{"formula": "cubic disodium sulfide", "xc": "DFT (LDA)", "cell volume per atom [Å3/atom]": 22, "observed": "volume = 23.39 Å³/atom (diffraction)"}
{"formula": "Al₃Bi₂SbO₆", "sg": "C2/m", "xc": "MACE-MPA-0 (machine-learned potential)", "cell volume per atom [Å3/atom]": 14}
{"formula": "infinite-layer CaCuO₂", "case": "ε_biax = +2% in the (100) plane", "xc": "PET-OMAD-S (machine-learned potential)", "cell volume per atom [Å3/atom]": 12}
{"formula": "Cu3Au-type NiPt₃", "xc": "SevenNet-0 (machine-learned potential)", "cell volume per atom [Å3/atom]": 15}
{"formula": "LiLuNiSn", "sg": "F4̄3m", "case": "ε_biax = +2% in the (001) plane", "xc": "DFT-r2SCAN", "cell volume per atom [Å3/atom]": 17}
{"formula": "PbRuTeO6", "sg": "P312", "case": "+2% biaxial strain in the (0001) plane", "xc": "DFT-HSE06", "cell volume per atom [Å3/atom]": 15}
{"formula": "perovskite KZnF3", "sg": "Pm-3m", "case": "at 5 GPa", "xc": "TPSS", "cell volume per atom [Å3/atom]": 13, "observed": "KZnF3 (Pm-3m) at ambient pressure: volume = 13.29 Å³/atom (diffraction)"}
{"formula": "BaCa₈AsP₅", "sg": "P1", "xc": "DFT-PBEsol", "cell volume per atom [Å3/atom]": 27}
{"formula": "BaZrN2", "sg": "R-3m", "xc": "DFT-PBEsol", "cell volume per atom [Å3/atom]": 16}
{"formula": "WMo₂STe₃Se₂", "sg": "Cm", "case": "ε_biax = -1.5% in the (001) plane", "xc": "rVV10", "cell volume per atom [Å3/atom]": 23}
{"formula": "InAl₃NSb₃", "sg": "R3m", "xc": "DFT-HSE06", "cell volume per atom [Å3/atom]": 24}
{"formula": "RbIrS₂", "sg": "R3m", "xc": "DFT (LDA)", "cell volume per atom [Å3/atom]": 20}